DFT results

With DFT (PBEsol), we obtain for SnGeO4 (space group Cmmm) a volume of 10.8 Å³ per atom.
With r2SCANh, we obtain for Sr2TiSnO6 (space group I4/m) a calculated smallest direct gap of 4.448 eV.
Calculations on tungsten(VI) oxide (space group Cmcm) (shear strain of +3% between the [001] and [100] directions) with HSE06@PBE yield a calculated smallest direct gap of 3.013 eV. Measurements on unstrained WO3 (P21/c) find a smallest direct gap of 3.5 eV (direct optical gap, photoelectrochemical).
With rSCAN, we obtain for Ta2WGe6 (space group C222) (-4.5% [100] uniaxial strain) a density of states within about 0.2 eV of the Fermi level of 0.283 states/eV per atom.
Calculations on edgarbaileyite (Hg6Si2O7) (-1% [010] uniaxial strain) with DFT (PBEsol) yield a longest distance from Si to its first shell of neighbours of 1.653 Å.
Calculations on AgCuCoSn (space group F-43m) (at 10 GPa) with LDA (VWN) yield a density of states within about 0.2 eV of the Fermi level of 0.674 states/eV per atom and a mean Fermi velocity of 4.884 10⁵ m/s.
With DFT-LDA, we obtain for yttrium niobate (space group P-4m2) a formation energy of -3.40 eV per atom.
With DFT (PBEsol), we obtain for LiNbF3 (space group P63/mmc) an elastic constant C33 of 138.0 GPa and an elastic constant C44 of 1.61 GPa.
Calculations on GaAlN2 (space group P3m1) (+2.4% isotropic strain within the (0001) plane) with DFT (PBEsol) yield a volume of 11.3 Å³ per atom.
With PET-OMAD-S (machine-learned potential), we obtain for WTiO4 (space group Pmmm) (+3% biaxial strain in the (100) plane) an energy relative to the unstrained cell of 24.43 meV/atom and a mean in-plane stress, positive in tension of 11.74 GPa.
With rVV10, we obtain for ScBaPI2 (space group P-6m2) (P = 6 GPa) a calculated band gap of 0.45 eV.
Calculations on MgCdH3F (space group Amm2) with HSE06+D3(BJ) yield a calculated band gap of 2.96 eV.
Calculations on Ba2ZrTiO6 (space group Fm-3m) with DFT (PBE) yield a static dielectric constant of 389.1.
With DFT (PBE), we obtain for tausonite (STO) ((001) plane strained biaxially by +4.5%, remaining dimensions unchanged) a calculated smallest direct gap of 2.009 eV. Experimentally, unstrained SrTiO3 (Pm-3m) has a smallest direct gap of 3.74 eV (photoelectrolysis quantum efficiency).
Calculations on wüstite (iron(II) oxide) (+0.5% isotropic strain within the (001) plane) with DFT (PBE) yield a magnetic moment of 2.00 μB per atom.
With MACE-MPA-0+D3(BJ) (machine-learned potential), we obtain for Y3GaO6 (space group R3) a shear modulus (Hill average) of 56.92 GPa, a Young's modulus (Hill average) of 151.3 GPa, an elastic constant C11 of 257.3 GPa, an elastic constant C12 of 139.6 GPa, an elastic constant C13 of 97.31 GPa and an elastic constant C33 of 181.4 GPa.
Calculations on Cs2FeGaS4 (space group C2) with DFT (PBE) (remark: doubtful) yield an electron effective mass of 3.92 electron masses.
Calculations on TaMoSe4 (space group P-6m2) (+1.2% isotropic strain within the (0001) plane) with DFT-LDA yield a volume of 20.5 Å³ per atom.
With rigid-ion Morse (force field), we obtain for zirconium titanate (space group P21212) a volume of 11.5 Å³ per atom.
With PET-OMAD-S (machine-learned potential), we obtain for BaHf2W2S6 (space group P4/mmm) (remark: without LO-TO splitting) a highest zone-center phonon of 395 cm⁻¹.
Calculations on Li4AgF5 (space group R-3m) (+1% isotropic strain within the (0001) plane) with DFT (PBE) yield a lattice constant a of 2.958 Å, a lattice constant c of 38.57 Å, a density of 3.930 g/cm³, a mean distance to the nearest neighbour of 2.098 Å, a shortest distance from Ag to its first shell of neighbours of 2.508 Å and a longest distance from Ag to its first shell of neighbours of 2.508 Å.
Calculations on AlBNP (space group P-6m2) (on the lattice of GaBNP) with mBJ yield an electron effective mass of 0.33 electron masses.
With DFT-LDA, we obtain for InVS2Se2 (space group Cm) (+1.5% [001] uniaxial strain) a magnetic moment of 0.32 μB per atom.
With DFT-LDA, we obtain for RhCoAl2 (space group P4/mmm) (-1.5% [100] uniaxial strain) a calculated band gap of 0.00 eV.
Calculations on MgCd2HgTe4 (space group Pm) (shear strain of +1.12% between the [010] and [100] directions) with DFT-LDA yield a calculated band gap of 0.47 eV.
With DFT (PBE), we obtain for SrTaNb2O6 (space group Amm2) (+1.6% strain along the [001] axis, no transverse cell relaxation) a density of states within about 0.2 eV of the Fermi level of 0.291 states/eV per atom.
With DFT-LDA, we obtain for Fe6Co6PtNi (space group P4mm) (at 4 GPa) a density of states within about 0.4 eV of the Fermi level of 0.999 states/eV per atom, a spin polarisation near the Fermi level of -57.82 % and a largest spin moment on one atom of 2.686 μB.
With LAK, we obtain for barium peroxide (space group Pnma) (P = 3 GPa) a calculated band gap of 4.22 eV.
With DFT (r2SCAN), we obtain for Mn3SnAs (space group R-3m) (remark: not the ground state) a magnetic moment of 0.00 μB per atom.
Calculations on InBAl2Sb4 (space group Pm) with DFT-LDA yield a volume of 26.7 Å³ per atom.
Calculations on palladium diselenide (space group Pa-3) (-2% [111] uniaxial strain) with DFT (PBEsol) yield a volume of 19.3 Å³ per atom. In the lab, unstrained PdSe2 (Pbca) shows a volume of 21.20 Å³/atom (diffraction).
Calculations on HfTi3AlN3 (space group P-3m1) (-0.5% [0001] uniaxial strain) with CHGNet 0.3.0 (machine-learned potential) yield an energy relative to the unstrained cell of 0.121 meV/atom and a uniaxial stress, positive in tension of -0.621 GPa.